Simulation summary

With WC, we obtain for Fe substituting for Si in tetragonal SiS2 (space group I-42d) (25% Fe) a net spin moment of the cell of 3.994 μB and a largest spin moment on one atom of 3.067 μB.
With PET-MAD-S 1.6 (machine-learned potential), we obtain for rhombohedral Rh6Al6Si2Ge (space group R-3) a bulk modulus of 167 GPa.
Calculations on the (11-20) surface of In4AlAs3Sb2 (space group R3m) (4.4 Å film) with optPBE-vdW yield a calculated smallest direct gap of 1.572 eV.
With HISS, we obtain for the tetragonal PtTe(101) surface (space group P42/mmc) (6.8 Å film) a calculated band gap of 0.00 eV. When bulk PtTe (R-3m) is measured, the band gap is 0 eV (a metal, no gap).